* neodymium nickel oxide NdNiO3 (Pnma): r2SCAN meta-GGA cell volume per atom 11.0 Å³/atom; vs experimental value: volume = 11.03 Å³/atom (diffraction)
* uranium hafnium phosphide U4Hf5P10 (C2/m): r2SCAN meta-GGA cell volume per atom 20.7 Å³/atom
* W8Co8Si7 (Pm), no spin: r2SCAN meta-GGA cell volume per atom 12.5 Å³/atom
* BiTaSeS2 (Pma2): r2SCAN+D4 cell volume per atom 22.1 Å³/atom
* neodymium yttrium carbide NdYC (R-3m): rev-vdW-DF2 cell volume per atom 23.9 Å³/atom
* NaTa2Si4N8 (Pnnm): r2SCAN meta-GGA cell volume per atom 11.1 Å³/atom
* potassium bismuth selenide K3BiSe4 (Pnma): r2SCAN meta-GGA cell volume per atom 35.4 Å³/atom
* magnesium aluminum tin nitride MgAl2SnN4 (P-42_1c): r2SCAN meta-GGA cell volume per atom 12.1 Å³/atom
* Mg2SiS4 (Fd-3m): r2SCAN+rVV10 cell volume per atom 18.6 Å³/atom
* intermetallic HoIr (Pm-3m): r2SCAN meta-GGA cell volume per atom 19.4 Å³/atom; vs experimental value: volume = 19.36 Å³/atom (diffraction)
* La8Ga15SbO36 (Cm): r2SCANh cell volume per atom 13.2 Å³/atom
* intermetallic Zr2CoRu (Fm-3m): r2SCAN meta-GGA cell volume per atom 17.0 Å³/atom
* strontium iron oxide Sr3Fe2O6 (Cc): r2SCAN+U cell volume per atom 14.7 Å³/atom
* zinc beryllium telluride ZnBeTe2 (Pna2_1): HSE06 hybrid DFT cell volume per atom 25.4 Å³/atom
* K7AsS2 (Pnma): HSE06+D3 cell volume per atom 30.9 Å³/atom
* zirconium telluride Zr5Te6 (P6_3/mmc): r2SCAN+rVV10 cell volume per atom 25.6 Å³/atom
* CoIr14Ga16 (Fm-3m): r2SCAN meta-GGA cell volume per atom 14.0 Å³/atom
* lithium silver iodide Li4AgI5 (I-4): r2SCAN+rVV10 cell volume per atom 32.5 Å³/atom
* CdFe16Ge7O32 (Cm): r2SCAN+U cell volume per atom 10.8 Å³/atom
* Na4Li3Ba8AgTe8F8 (P-42m): r2SCAN+rVV10 cell volume per atom 25.7 Å³/atom
* BiMnO(PO4) (P2_1/c): r2SCAN+U cell volume per atom 13.5 Å³/atom; vs experimental value: volume = 13.35 Å³/atom (diffraction)
* Lu3AsS3 (Pm-3m): r2SCAN+rVV10 cell volume per atom 22.9 Å³/atom
* intermetallic Rh3PdIn4 (I4/mmm): r2SCAN meta-GGA cell volume per atom 16.7 Å³/atom
* RbKCa4Cl10 (C2/m): r2SCAN+rVV10 cell volume per atom 34.5 Å³/atom